Calculated properties

Compound  Symmetry  Functional  Atomic volume [Å^3/atom]  experimental value
trigonal zinc aluminum nitride ZnAlN  P3m1, trigonal  r2SCAN meta-GGA  12  -
monoclinic V$_2$O$_5$ (vanadium pentoxide)  Cm, monoclinic  r²SCAN+rVV10  13  V2O5 (Pmmn): volume 12.91 Å³/atom (diffraction)
rhombohedral Ni$_2$GeTe$_5$  R$\bar{3}$m, rhombohedral  r²SCAN+rVV10  24  -
cubic intermetallic CsRbAu$_2$  Fm$\bar{3}$m, cubic  r2SCAN meta-GGA  37  -
Al2RhO5  P21/c  r2SCAN meta-GGA  9  -
orthorhombic scandium nickel silicide ScNiSi$_2$  Cmcm, orthorhombic  r2SCAN meta-GGA  15  -
cubic intermetallic FeIr  Pm$\bar{3}$m, cubic  r2SCAN meta-GGA  13  -
orthorhombic intermetallic InAlBi$_2$  Pna2$_1$, orthorhombic  r²SCAN+rVV10  35  -
trigonal gallium tin oxide Ga$_2$SnO$_3$  P$\bar{3}$m1, trigonal  r²SCAN+rVV10  16  -
hexagonal nickel selenide  -  r²SCAN+rVV10  16  volume 15.51 Å³/atom (diffraction)
monoclinic VSiF$_7$  P2$_1$/m, monoclinic  r²SCAN+U+rVV10  12  -
Ti3Mo2Mn4Al3C6  Cmcm  DFT (PBEsol)  11  -